First-principles data

formula & symmetry & system & lab value & method & result \\
\hline
Zr$_3$SnO$_8$ & P$\bar{4}$3m & (110)-oriented surface & - & r2SCAN+rVV10 & surface energy 2.22 J/m² \\
Pb$_2$P$_3$O$_{10}$ & Cm & - & - & DFT (r2SCAN) & volume 13.3 Å³ per atom \\
Y$_3$Au$_4$Zn$_2$ & Amm2 & (131)-oriented surface & - & r2SCAN+rVV10 & surface energy 1.33 J/m² \\
Y5Ru2O12 & C2/m & - & - & r2SCAN with the gap of HSE06, with independent particles & film's extinction coefficient k at 365 nm 0.20; film's refractive index n at 365 nm 2.45 \\
AgAl$_5$S$_8$ & F$\bar{4}$3m & temperature: 300 & - & hybrid DFT (HSE06) & lattice thermal conductivity in its best direction at 300 K by the Boltzmann equation in HSE06 3.23 W/(m K); mean lattice thermal conductivity with one isotope of each element at 300 K by the Boltzmann equation in HSE06 3.25 W/(m K); share of the heat-carrying phonons' scattering that is by four-phonon collisions at 300 K by the Boltzmann equation in HSE06 6.9 %; free path beyond which half of the heat is carried at 300 K by the Boltzmann equation in HSE06 24.5 nm; lattice thermal conductivity along a at 300 K by the Boltzmann equation in HSE06 3.23 W/(m K); lattice thermal conductivity along b at 300 K by the Boltzmann equation in HSE06 3.23 W/(m K) \\
LuAlO$_3$ & Pnma & - & thermal conductivity = 11 W/(m K) (perovskite, 298 K, undoped, average of literature values) & Boltzmann equation in r2SCAN & share of the lattice thermal conductivity that is tunnelling between modes at 300 K by the Boltzmann equation in r2SCAN 5.00 %; ratio of the best direction's lattice thermal conductivity to the worst's at 300 K by the Boltzmann equation in r2SCAN 1.11; lattice thermal conductivity in its worst direction at 300 K by the Boltzmann equation in r2SCAN 10.37 W/(m K); mean width of the phonons, as a share of their frequency, at 300 K by the Boltzmann equation in r2SCAN 1.40 %; mean lattice thermal conductivity in r2SCAN at 300 K 11.1 W/(m K) \\
scheelite-type LuVO$_4$ & - & - & LuVO4 (I41/amd): band gap = 3.76 eV (optical absorption), band gap = 3.8 eV (single crystal) & hybrid DFT (HSE06) & computed least direct gap 4.18 eV; computed band gap with spin-orbit coupling 4.17 eV \\
NiCoS$_4$ & P2$_1$/c & - & - & DFT (r2SCAN) & volume 14.7 Å³ per atom \\
Ca3Ag4Al7 & C2/m & (20-1) surface & - & DFT (r2SCAN) & work function 4.02 eV \\
KZnP & P63/mmc & - & - & hybrid DFT (HSE06) & complexity factor of the electrons in HSE06 0.9; electron mass in HSE06, in the lightest direction 0.21 mₑ; electron mass in HSE06, in the heaviest direction 0.24 mₑ; least vertical distance from the electrons' band to the next, near its edge, in HSE06 0.84 eV; assured complexity factor of the electrons in HSE06 0.93; assured density-of-states mass of the electrons in HSE06 0.21 mₑ \\
Cr$_2$SiO$_5$ & I4$_1$/amd & - & - & hybrid DFT (HSE06) & computed least direct gap 4.91 eV \\
LiTaF$_6$ & R$\bar{3}$ & - & - & r2SCAN+D4 & density 4.86 g/cm³; energy above competing phases -73 meV/atom \\
Ga$_2$BiAs & P$\bar{4}$m2 & (113)-oriented surface & - & r2SCAN+rVV10 & surface energy 0.60 J/m² \\
Zn$_2$TeS & Cm & - & ZnS0.5Te0.5 (alloy): band gap = 2.36 eV & r2SCAN+rVV10 & computed band gap 1.61 eV \\
MgNiGe2O6 & R3 & - & - & r2SCAN+U & density 5.57 g/cm³; energy above competing phases 16 meV/atom \\
Ge2Te3 & R-3m & - & - & optB86b-vdW & density 6.47 g/cm³; energy above competing phases 46 meV/atom; states at Fermi level 0.60 per eV per atom \\
double perovskite La$_2$NiPtO$_6$ & - & - & - & DFT (r2SCAN) & bulk modulus 169 GPa \\
Sr$_3$B$_2$N$_4$ & Pm$\bar{3}$m & - & - & strained cells' levels (r2SCAN, without spin-orbit coupling) & holes' deformation potential 2.1 eV \\
Li2Sr2Ge5O13 & P-1 & temperature: 300 & - & DFT (r2SCAN) & lattice thermal conductivity in its best direction at 300 K by the Boltzmann equation in r2SCAN 1.59 W/(m K); mean lattice thermal conductivity with one isotope of each element at 300 K by the Boltzmann equation in r2SCAN 1.35 W/(m K); share of the heat-carrying phonons' scattering that is by four-phonon collisions at 300 K by the Boltzmann equation in r2SCAN 24.0 %; free path beyond which half of the heat is carried at 300 K by the Boltzmann equation in r2SCAN 11.1 nm; lattice thermal conductivity along a at 300 K by the Boltzmann equation in r2SCAN 1.40 W/(m K); lattice thermal conductivity along b at 300 K by the Boltzmann equation in r2SCAN 1.07 W/(m K) \\
CaFeF$_5$ & P2$_1$/c & (10$\bar{2}$)-oriented surface & - & DFT (r2SCAN) & ionization potential 7.64 eV \\
K$_2$PtAs$_2$ & Cmcm & (010)-oriented surface & - & DFT (r2SCAN) & surface energy 0.26 J/m² \\
ScHfSn & P6$_3$/mmc & - & - & r2SCAN, from the optical spectrum & plasma energy of the free electrons 3.88 eV \\
Ti$_3$TaC$_4$ & Cmmm & - & - & DFT (r2SCAN) & net magnetic moment 0.00 μB per atom \\
Hf$_2$ZrN$_4$ & Cmcm & - & - & r2SCAN+rVV10 & formation energy -1.93 eV per atom \\
Sc$_2$OSe$_2$ & Pnma & - & - & DFT (r2SCAN) & bulk modulus 80 GPa \\
chalcopyrite LiGaTe$_2$ & - & gap: HSE06, wavelength: 589, thickness: 500 & - & DFT (r2SCAN) & computed Kane energy of the transition across the least direct gap 3.12 eV \\
Ag6(TeO6)(O2) & R-3 & - & - & DFT (r2SCAN) & bulk modulus 46 GPa \\
Mg$_2$SeS & P$\bar{4}$m2 & - & - & a fit to the RPA's screening (on r2SCAN's bands) & inverse range of the screening 1.16 Å⁻¹ \\
LiPrO$_2$ & P2$_1$/c & - & - & hybrid DFT (HSE06) & formation energy -2.82 eV per atom \\
σ-Ni$_2$P$_2$O$_7$ & P2$_1$/c & - & Ni2P2O7 (β, C2/m): density = 4.1698 g/cm³ (single crystal, 853 K, X-ray density, high-temperature Weissenberg X-ray) & r2SCAN+U & density 4.23 g/cm³; energy above competing phases -12 meV/atom \\
Mg$_3$Ta$_2$O$_8$ & I4$_1$/a & (211)-oriented surface & - & DFT (r2SCAN) & surface energy 1.14 J/m² \\
Ba$_3$NiO$_4$ & R$\bar{3}$c & - & - & DFT (r2SCAN) & density 6.02 g/cm³; energy above competing phases 40 meV/atom; cohesive energy 5.14 eV/atom \\